strontium magnesium arsenide Sr2MgAs2 [Cmc21, no. 36]
functional: HSEsol
volume: 28.1 Å³/atom

Mg2Ti3O8 [C2/m]
functional: r²SCANh
electronic permittivity: 4.33
lowest optical vibration at Γ: 107 cm⁻¹
highest vibration at Γ, with the longitudinal shift: 792 cm⁻¹

copper cobalt oxide CuCo3O7 [P-1, no. 2], gap: HSE06, wavelength: 365, period: 100, width: 30, height: 150
functional: Meep, on r²SCAN
wire-grid extinction ratio at 365 nm: 23.1 dB
wire-grid transmittance at 365 nm: 66 %

Ga4Si3P4N12 [P-43n]
functional: r²SCAN
density: 3.92 g/cm³
energy above competing phases: -38 meV/atom
cohesive energy: 5.05 eV/atom

manganese fluoride MnF2 [Pa-3, no. 205]
functional: HSE
calculated least direct gap: 4.69 eV
lab value: MnF2 (rutile, P42/mnm): band gap = 9.0 eV

chromium aluminum germanide Cr3Al2Ge4 [C2, no. 5], double counting: fixed, bands: r2scan, kelvin: 600
functional: r²SCAN+DMFT at 600 K with a fixed double counting, paramagnetic, with an assumed rate for phonons
resistivity at 600 K by DMFT: 235 μΩ cm

Cs2SbAs [P212121, no. 19], temperature: 300
functional: r²SCAN+rVV10
lattice thermal conductivity in its best direction at 300 K by the Boltzmann equation in r2SCAN: 0.39 W/(m K)
mean lattice thermal conductivity with one isotope of each element at 300 K by the Boltzmann equation in r2SCAN: 0.28 W/(m K)
share of the heat-carrying phonons' scattering that is by four-phonon collisions at 300 K by the Boltzmann equation in r2SCAN: 16.0 %
free path beyond which half of the heat is carried at 300 K by the Boltzmann equation in r2SCAN: 2.8 nm
lattice thermal conductivity along a at 300 K by the Boltzmann equation in r2SCAN: 0.24 W/(m K)
lattice thermal conductivity along b at 300 K by the Boltzmann equation in r2SCAN: 0.39 W/(m K)

La4Sn3GeO14 [R-3m], wavelength: 193, thickness: 1200, diameter: 40, bias: 3, gap: HSE06, bands: semilocal
functional: AMSET (on r²SCAN's bands)
mobility of electrons in the photodiode: 89.7 cm²/(V s)
mobility of holes in the photodiode: 2.4 cm²/(V s)

yttrium rhodium boride YRh4B4 [P42/n, no. 86]
functional: r²SCAN
bulk modulus: 224 GPa

BeIn6As4Se4 [P-42m, no. 111], (110) slab
functional: r²SCAN+rVV10
remark: may be polar
surface energy: 0.70 J/m2

VMoTe2Cl2 [P3m1, no. 156]
functional: r²SCAN+rVV10
bulk modulus: 31 GPa

LuAlO3 perovskite, gap: G0W0
functional: r²SCAN with the gap of G₀W₀@r²SCAN, with independent particles
highest principal long-wave refractive index: 1.88
energy of the single oscillator that stands for its dispersion: 13.5 eV

tin molybdenum oxide SnMoO4 [Cmmm, no. 65]
functional: r²SCAN
largest atomic moment: 1.03 μB
magnetisation: 0.00 T
lead of parallel spins over the best other order: -30.4 meV per magnetic atom

delafossite CuGaO2 [R-3m], temperature: 300
functional: r²SCAN
lattice thermal conductivity in its best direction at 300 K by the Boltzmann equation in r2SCAN: 42.83 W/(m K)
mean lattice thermal conductivity with one isotope of each element at 300 K by the Boltzmann equation in r2SCAN: 30.17 W/(m K)
share of the heat-carrying phonons' scattering that is by four-phonon collisions at 300 K by the Boltzmann equation in r2SCAN: 14.4 %
free path beyond which half of the heat is carried at 300 K by the Boltzmann equation in r2SCAN: 126.1 nm
lattice thermal conductivity along a at 300 K by the Boltzmann equation in r2SCAN: 23.03 W/(m K)
lattice thermal conductivity along b at 300 K by the Boltzmann equation in r2SCAN: 23.03 W/(m K)

indium tin tantalum oxide InSnTaO6 [P321, no. 150]
functional: DD-r²SCANH with spin-orbit coupling
calculated band gap: 5.34 eV

sodium nitride Na2N [Fmm2, no. 42]
functional: rev-vdW-DF2
volume: 23.8 Å³/atom

Pb2ScSbO6 [R3, no. 146]
functional: revTPSS
volume: 16.8 Å³/atom

magnesium cadmium zinc antimonide MgCd2ZnSb4 [Pc, no. 7], temperature: 600, bands: hse06, carriers: holes, doping: 19
functional: strained cells' levels (r²SCAN, without spin-orbit coupling)
holes' deformation potential: 1.0 eV

lutetium scandium antimonide LuScSb2 [R-3m, no. 166]
functional: r²SCAN
shear modulus: 42 GPa
Young's modulus: 106 GPa

gold tin antimonide Au2SnSb [P63/mmc, no. 194]
functional: r²SCAN
bulk modulus: 88 GPa

lithium scandium oxide LiSc2O3 [Immm, no. 71], spin-orbit: if heavy
functional: r²SCAN with the coupling to phonons
Sommerfeld coefficient γ in r2SCAN, with any correction for spin-orbit coupling: 5.15 mJ/(mol K²)

L12 TiAl3, (221) slab
functional: r²SCAN
surface energy: 1.39 J/m2

Ga3Ge2As3H4Cl4 [P3m1]
functional: r²SCAN with independent particles and HSE06's gap
spread of the onset of absorption between polarisations: 2.82 eV
electronic permittivity by independent particles: 5.64
limiting solar efficiency of a film 500 nm thick: 29.3 %
absorption coefficient at 589 nm: 3.42 per μm

Tl2SiTe3 [P-1, no. 2]
functional: HSE
calculated band gap: 1.18 eV

zirconium aluminum carbide Zr3Al3C [Fd-3m, no. 227]
functional: r²SCAN
calculated band gap: 0.00 eV

Rb2HfGe3O9 [P63/m]
functional: r²SCANh
energy of formation: -2.35 eV/atom

LiHoMgWN4 [I-4, no. 82]
functional: r²SCAN
bulk modulus: 93 GPa

Sc2HfB4N [R-3m]
functional: r²SCAN
shear modulus: 206 GPa
Young's modulus: 469 GPa

Li4AgAuSb2 [P-4m2], gap: HSE06, wavelength: 365, period: 100, width: 30, height: 150
functional: r²SCAN, with independent particles
film's refractive index n at 365 nm: 3.74
film's extinction coefficient k at 365 nm: 2.62

tantalum sulfide TaS3 [C2/m, no. 12]
functional: r²SCAN+rVV10
volume: 19.6 Å³/atom
lab value: volume = 19.46 Å³/atom (293 K, diffraction)

NiTeO3 [R-3, no. 148]
functional: r²SCAN+U
calculated band gap: 3.10 eV

PtSnSe [Pbca]
functional: r²SCAN+rVV10
volume: 21.1 Å³/atom